DFT results

Mg3Hg2ZnTe6 [Cm], on the lattice of Cd3Hg2ZnTe6; DFT (PBEsol); average electron effective mass: 0.09 m_e
Cu4 In1 Mn1 [F-43m, No. 216], two-up, two-down spin sequence; OFR2; D(E) averaged from about 0.4 eV below to about 0.4 eV above E_F: 0.436 states/eV per atom; largest local magnetic moment (spin contribution): 3.958 μ_B [expt.: Cu4 In1 Mn1 (P63mc): ordered moment 4.5 μB (for Mn, at 22 K, by neutron diffraction)]
Al1 H5 Li2 [P4/mmm, No. 123]; DFT (PBEsol); V/N: 9.9 Å^3/atom
ordered Cd0.8Zn0.2S0.2Te0.8 [R3m, No. 160]; OFR2; harmonic average of the effective mass of holes over crystal directions: 0.206 m_e
Fe2 Mg1 O9 Sr3 [P3m1, No. 156]; DFT (PBEsol); V/N: 11.2 Å^3/atom
Sc2AlInS6 [Cm]; MS1 (remark: doubtful: the cells may differ in a second way, such as a distortion that only some of them made, so their differences needn't come from the stated change); calculated minimum vertical band gap: 2.135 eV
CO2 [R-3c], at 0.5 GPa; HSE06+D3; calculated minimum vertical band gap: 8.525 eV; harmonic average of the effective mass of holes over crystal directions: 4.526 m_e
As2 Bi1 In4 Sb1 [P-4m2, No. 115]; DFT (r2SCAN); ρ: 5.989 g cm⁻³; ⟨d_NN⟩: 2.731 Å; lattice constant a: 4.514 Å; c: 12.79 Å; Bi-site bond length averaged over the 4 nearest neighbours: 2.872 Å